KLaTi2O6 (space group Amm2)
functional: BLYP
remark: doubtful
hole mass (harmonic mean over directions): 1.238 m_e

orthorhombic SnGe₃Se₃Te (space group Amm2, #38)
functional: LDA
formation energy: -0.3 eV per atom

rhombohedral AgIn₂Bi (space group R3m, #160)
functional: LDA
remark: doubtful: it includes the strain energy of another functional's geometry
formation energy: 0.1 eV per atom

hexagonal LaFe₂Si (space group P6₃/mmc, #194)
functional: WC
density of states within about 0.2 eV of the Fermi level: 0.729 states/eV per atom
spin polarisation near the Fermi level: -2.04 %
largest spin moment on one atom: 1.521 μB

rhombohedral Y₄SeS₂ (space group R-3m, #166)
functional: MACE-MPA-0 (machine-learned potential)
shear modulus (Hill average): 37.92 GPa
Young's modulus (Hill average): 96.10 GPa
elastic constant C11: 122.6 GPa
elastic constant C12: 34.40 GPa
elastic constant C13: 48.92 GPa
elastic constant C33: 109.0 GPa

orthorhombic Ga₂BN₃ (space group Imm2, #44), pressure: 7.5 GPa
functional: MACE-MPA-0 (machine-learned potential)
lowest optical phonon at the zone centre (negative if imaginary): 155.2 cm⁻¹

As2O3 (space group R3m)
functional: r²SCAN+D3(BJ)
mean electron effective mass: 0.42 electron masses

orthorhombic Sn₆S₂SeTe₃ (space group Pmmm, #47)
functional: GGA-PBEsol
computed band gap: 0.0 eV

tetragonal Fe₂Ni₉As (space group P4/mmm, #123), pressure: 2.5 GPa
functional: GGA-PBEsol
density of states within about 0.4 eV of the Fermi level: 0.896 states/eV per atom
spin polarisation near the Fermi level: -45.57 %
largest spin moment on one atom: 2.858 μB
magnetocrystalline anisotropy (positive for an easy axis): 0.006 meV/atom
magnetocrystalline anisotropy per volume (positive for an easy axis): 0.094 MJ/m³
orbital moment of the most magnetic element: 0.052 μB

tetragonal TiSe₂ (titanium diselenide) (space group P4₂/mnm, #136)
functional: RPA@r²SCAN
formation energy: -1.1 eV per atom

triclinic C₅H₄N₂O₃S₂ (space group P-1, #2)
functional: HSE06+D3(BJ)
computed band gap: 3.1 eV

tetragonal CoNiP (space group P4/nmm, #129), -1.5% equibiaxial strain in (100)
functional: HSE
remark: doubtful: the average over energy may be far from the value at the Fermi level itself, and can even change the other way
density of states within about 0.2 eV of the Fermi level: 0.073 states/eV per atom

PbCdS2 (space group I-42d)
functional: r²SCAN
volume: 27 Å³ per atom

hexagonal Zr₂Te (space group P6₃/mmc, #194)
functional: GGA-PBEsol
computed band gap: 0.0 eV

rhombohedral Ru₂Ge₃ (space group R-3c, #167), -0.5% equibiaxial strain in (10-10)
functional: GGA-PBEsol
volume: 17 Å³ per atom
observed: unstrained Ru2Ge3 (Pbcn): volume 14.68 Å³/atom (diffraction)

trigonal CaAg₂S₂ (space group P-3m1, #164), pressure: 20 GPa
functional: LDA
hole mass (harmonic mean over directions): 0.379 m_e
median energy of the optical transitions: 5.016 eV